Simulation summary

We ran PET-OMAD-S (machine-learned potential) on Ge3Si (P63mc) and found that its energy of formation is 0.01 eV per atom.

We ran PBE+D3(BJ) on an ultrathin sheet of Bi2Te2Se (#166) (3 monolayers) and found that its mean distance to the nearest neighbour is 3.055 Å, its height between the outermost atoms is 27.08 Å and its mean spacing of the layers is 9.927 Å.

When the (010) face of hafnium(IV) silicate (#65) (t_film = 16.4 Å) is calculated with DFT-PBE, the electron affinity is 5.63 eV.

We ran HSEsol on Li4CaN2 (I41/amd) and found that its computed band gap is 2.29 eV.

We ran DFT (r2SCAN) on a Pb dopant on a Ga site (PbGa) in a sheet of gallium monoselenide (in-plane biaxial strain ε = +2%, substitution fraction 1/18) and found that its ionization potential is 4.67 eV.

We ran hybrid DFT (HSE06) on an ultrathin sheet of ordered W0.5Mo0.5S1.5Se0.5 (remark: doubtful) and found that its ionization potential is 6.26 eV.

When neutral interstitial Ge (Ge(i)) in Mg2TiGeO6 (#146) (40-atom cell, μ_i = μ_i(pure element)) is calculated with SevenNet-0 (machine-learned potential), the defect formation energy is 5.95 eV.

We ran DFT-PBEsol on the (10-10) surface of Ge3Sn (P-3m1) (10.8 Å film, hydrogen-capped) and found that its distance between the film's outermost nuclei other than H is 9.721 Å and its shortest distance between two atoms other than H is 2.441 Å.

When Na2PdC2 (#164) is calculated with DFT (r2SCAN), the lattice constant a is 4.432 Å and the lattice constant c is 5.251 Å. When it is measured, a = 4.464 Å (powder diffraction).

We ran DFT-PBEsol on theta-Al2O3 (C2/m) and found that its volume is 9.5 Å³ per atom. As measured, it has a volume of 9.37 Å³/atom (diffraction).

When the (110) face of MoCoSi (#216) (t_film = 9.8 Å) is calculated with DFT-PBEsol (remark: doubtful), the density of states within about 0.2 eV of the Fermi level is 0.622 states/eV per atom.

When ordered Cs0.5K1.5PbO3 (#6) is calculated with DFT-PBEsol, the mean distance from Cs to its 5 nearest neighbours is 3.142 Å and the mean distance from K to its 5 nearest neighbours is 2.791 Å.

We ran PBE+SOC on 2H-tungsten(IV) telluride and found that its computed smallest direct gap is 0.729 eV.

We ran DFT (r2SCAN) on the (11-20) face of ordered HgS0.5Se0.5 (#156) (t_film = 10.6 Å) and found that its mean distance to the nearest neighbour is 2.555 Å, its distance between the film's outermost nuclei is 9.215 Å and its shortest distance between two atoms is 2.451 Å.

When a neutral Na monovacancy (VNa) in NaAlSi (#129) (supercell size: 24 atoms) is calculated with DFT (r2SCAN), the mean outward shift of the defect site's first shell of neighbours is -0.048 Å and the largest shift of a host atom is 0.118 Å.

We ran r2SCAN+D3(BJ) on the (11-20) face of SnSi2 (#156) (hydrogen-terminated film, 8.2 Å thick) and found that its ionization potential is 4.77 eV.

We ran MACE-MPA-0+D3(BJ) (machine-learned potential) on hexagonal indium mononitride and found that its volume is 15.8 Å³ per atom. In the lab, it shows a volume of 15.39 Å³/atom (diffraction).

When Ti2GeO6 (#5) is calculated with DFT-PBEsol (remark: doubtful), the volume is 17.1 Å³ per atom.

We ran DFT (r2SCAN) on neutral antisite As on the Zn sublattice (AsZn) in RbZn4As3 (#123) (32-atom cell, μ_i = μ_i(pure element)) and found that its defect formation energy is 2.19 eV.

We ran DFT-PBEsol on ordered Hf0.25Zr0.75 (#194) and found that its energy of formation is 0.00 eV per atom.

When Fe3CoB2 (#42) is calculated with DFT (LDA), the lattice constant a is 4.088 Å, the lattice constant b is 6.920 Å, the lattice constant c is 7.001 Å, the density is 8.320 g/cm³, the mean distance to the nearest neighbour is 2.084 Å and the shortest distance between two atoms is 2.044 Å.

We ran SevenNet-0 (machine-learned potential) on a N dopant on an O site (NO) in rutile-type iridium(IV) oxide (site fraction 1/16) and found that its substitution energy is 2.99 eV.

We ran DFT (LDA) on tetragonal CuMnAs and found that its density of states within about 0.4 eV of the Fermi level is 0.417 states/eV per atom and its largest spin moment on one atom is 3.199 μB. Measurements on CuMnAs (tetragonal Cu2Sb type, P4/nmm) find an ordered moment of 3.6 μB (film, for Mn, 300 K, neutron diffraction).

When an As dopant on a Te site (AsTe) in ordered HfS0.5SeTe0.5 (#156) (site fraction 1/4) is calculated with DFT (LDA), the density of states within about 0.4 eV of the Fermi level is 0.558 states/eV per atom.

When the (010) face of Zr2TiNbN4 (#12) (t_film = 7.9 Å) is calculated with DFT-PBE, the work function is 3.06 eV.

We ran LAK on Ag (Fm-3m) and found that its volume is 19.4 Å³ per atom. In the lab, Ag (Fm-3m) shows a volume of 17.06 Å³/atom (diffraction).

When the (11-20) face of ordered Hg0.2Zn0.8S (#160) (t_film = 3.8 Å) is calculated with DFT-PBEsol, the mean distance to the nearest neighbour is 2.264 Å, the distance between the film's outermost nuclei is 2.690 Å and the shortest distance between two atoms is 2.238 Å.

We ran DFT-PBEsol on a Te dopant on a Cl site (TeCl) in a sheet of YLuCl6 (site fraction 1/24) and found that its lattice constant a is 6.780 Å, its height between the outermost atoms is 3.539 Å, its mean distance from the doped site to its 2 nearest neighbours is 3.031 Å and its change in area per atom is 0.361 %.

When TiWTe8 (#89) is calculated with SevenNet-0 (machine-learned potential), the volume is 29.8 Å³ per atom.

When a neutral Li vacancy in Li2PbGeS4 (I-42m) (32-atom cell, from the pure elements) is calculated with DFT-PBEsol, the defect formation energy is 3.31 eV.

We ran DFT-PBE on Ta2Si3C5 (P3m1) and found that its density of states within about 0.4 eV of the Fermi level is 0.236 states/eV per atom.

We ran r2SCAN+D3(BJ) on TaMo3S8 (#25) and found that its density of states within about 0.4 eV of the Fermi level is 0.210 states/eV per atom.